compound	space group	case	functional	remark	result	measured
W2GeSi3	I41md	-	MACE-MPA-0 (machine-learned potential)	-	enthalpy of formation -0.24 eV/atom	-
BaSrF4	P4/mmm	+2% isotropic strain within the (100) plane	PBE+D3(BJ)	-	E_strain 4.571 meV/atom; mean biaxial stress (tension positive) 2.013 GPa	-
bcc Fe	Im-3m	-	DFT-LDA	-	net spin moment 2.01 μ_B/atom	saturation moment per atom 2.22 μB (ground state)
K2Na3I5	I4/mmm	-	GGA-PBEsol	-	harmonic average of the effective mass of holes over crystal directions 1.131 mₑ; polycrystalline shear modulus in the Voigt-Reuss-Hill approximation 7.37 GPa; Hill Young's modulus E_H 18.87 GPa; elastic stiffness c11 22.93 GPa; elastic stiffness c12 13.91 GPa	-
In2Sb2SeTe5	-	sheet	GGA-PBEsol	-	enthalpy of formation -0.18 eV/atom	-
Bi3Sb3Se2STe6	-	sheet, uniaxial strain ε_yy = +4.5%, y in-plane and ⊥ shortest lattice vector	HSE	-	computed smallest direct gap 1.335 eV	-
Ti3Co3SiGe2	P-62m	-	PET-OMat-S (machine-learned potential)	-	polycrystalline shear modulus in the Voigt-Reuss-Hill approximation 83.63 GPa; Hill Young's modulus E_H 215.2 GPa; elastic stiffness c11 264.9 GPa; elastic stiffness c12 107.2 GPa; elastic stiffness c13 129.1 GPa; elastic stiffness c33 253.9 GPa	-
MnPtCo2Ni4	Pmm2	-	PET-OMat-S (machine-learned potential)	-	frequency of the lowest Γ-point optical mode (negative values denote imaginary frequencies) 117.2 cm-1	-
La2RuAlO6	P4/mmm	-	r2SCAN+rVV10	-	DOS within ~0.2 eV of E_F 0.351 states/eV per atom	-
CdHgZn2S4	P3m1	-1% isotropic strain within the (0001) plane	r²SCAN	-	harmonic average of the effective mass of holes over crystal directions 0.371 mₑ	-
Mo4IrPt2Ag	Pmm2	+1.5% biaxial strain in the (001) plane	GGA-PBE	-	cell volume per atom 15.8 Å³ per atom	-
K2ReI6	Fm-3m	-	r²SCAN	-	maximum atom-resolved spin moment 2.532 μ_B	-
BaTaO3	Pm-3m	-1% isotropic strain within the (111) plane	r2SCAN+rVV10	-	DOS within ~0.2 eV of E_F 0.226 states/eV per atom; E_strain 2.934 meV/atom; mean biaxial stress (tension positive) -3.203 GPa	-
Cs	Im-3m	-	WC	-	cell volume per atom 110.7 Å³ per atom	volume 111.66 Å³/atom (78 K, diffraction)
ScBiSb2Se2Te4	-	sheet, uniaxial strain ε_xx = +3%, x ∥ shortest lattice vector	DFT-LDA	doubtful	ionisation energy 5.77 eV	-
hcp Pd	P63/mmc	-	SevenNet-0 (machine-learned potential)	-	incompressibility 163 GPa	Pd (fcc, Fm-3m): bulk modulus 187 GPa (298 K, annealed)
GaSbSeTe2	-	sheet	GGA-PBEsol	without LO-TO splitting	top zone-centre optical mode 197 cm-1	-
Pb2BiTaO6	P4/mmm	-	CHGNet 0.3.0 (machine-learned potential)	-	cell volume per atom 15.6 Å³ per atom	-
FeTe	Fm-3m	-	DFT-LDA	not the ground state	cell volume per atom 19.2 Å³ per atom	FeTe (P63/mmc): volume 17.67 Å³/atom (diffraction)
Au4In7Sb	Amm2	at a pressure of 4 GPa	DFT-LDA	-	cell volume per atom 22.0 Å³ per atom	-
cubic perovskite RbZnF3	-	+0.5% isotropic strain within the (111) plane	GW (G₀W₀@PBE)	-	computed band-gap energy 6.79 eV	-
Al4PAs3	Pmm2	+1% isotropic strain within the (001) plane	GGA-PBEsol	without LO-TO splitting	top zone-centre optical mode 408 cm-1	-
rutile GeO2	P4_2/mnm	-	WC	-	total energy with respect to the P3221 structure -116.8 meV/atom	-
NaLiTa2O6	R3	-1% biaxial strain in the (10-10) plane	SevenNet-l3i5 (machine-learned potential)	-	cell volume per atom 11.5 Å³ per atom	-
W2MoO9	P-3m1	under uniaxial strain of +1.6% in the [0001] direction, other dimensions fixed	GGA-PBEsol	-	mean distance to the closest neighbouring atom 1.909 angstrom; distance from tungsten to the closest atom in its first coordination shell 1.914 angstrom; first-shell W bond distance (max.) 1.914 angstrom	-
VTiSi2	Cmmm	uniaxial strain ε = +1.5% along [001]	DFT-LDA	-	cell volume per atom 13.1 Å³ per atom	-
MgCd2ZnS4	I-4	-	PET-OMAD-S+D3(BJ) (machine-learned potential)	without LO-TO splitting	top zone-centre optical mode 372 cm-1	-
Mg3Se2S	Cmc2_1	-	GLLB-SC	-	computed smallest direct gap 5.347 eV	-
GeC	P6_3/mmc	at a pressure of 0.5 GPa	PBE0	-	computed band-gap energy 1.65 eV	-
CrMn3Te4	C2/m	-	optB88-vdW	-	DOS at the Fermi level 0.444 states/eV per atom; spin polarization around the Fermi energy -70.12 %; maximum atom-resolved spin moment 4.024 μ_B	-
ScInSiGeO7	P1	-	GGA-PBE	-	computed smallest direct gap 3.144 eV	-
CuRu	Pm-3m	on the lattice of TiRu	GGA-PBE	-	mean distance to the closest neighbouring atom 2.668 angstrom; mean bond length between the Cu site and its 8 nearest neighbours 2.668 angstrom	-